DFT results

* cubic perovskite SrTiO3: r2SCANh (remark: without LO-TO splitting) highest phonon wavenumber at q = 0 (without LO–TO splitting) 542 1/cm [observed: highest zone-centre phonon = 546 cm⁻¹ (cubic perovskite, earlier experimental reports)]
* Na3Y2ScS6 (C2/m): r2SCAN magnetic moment per atom 0.0 μB per atom
* Sr2LaO3 (P-3m1): r2SCAN+rVV10 mass density 5.93 g/cm³, ΔE vs. competing phases 45 meV atom⁻¹, E_coh 5.81 eV atom⁻¹, DOS(E_F) 0.22 per eV per atom
* pyrochlore Ca2Ta2O7: r2SCAN shear modulus μ 108 GPa, Young's modulus 266 GPa